PrCrO4 (I41/amd): calculated and measured properties

Lattice constant a
- calculated, DFT (PBEsol): 7.219 Å
- expt.: 7.341 Å (powder X-ray diffraction)

Lattice constant c
- calculated, DFT (PBEsol): 6.309 Å
- expt.: 6.427 Å (powder X-ray diffraction)
- expt.: 6.428 Å (diffraction)

Volume
- calculated, hybrid DFT (HSE06): 14.57 Å³/atom
- calculated, DFT (PBEsol): 13.7 Å³/atom
- calculated, r²SCAN+U: 14.64 Å³/atom
- calculated, DFT (r2SCAN): 14.12 Å³/atom
- calculated, PET-OMat-S (machine-learned potential): 15.03 Å³/atom
- expt.: 14.45 Å³/atom (diffraction)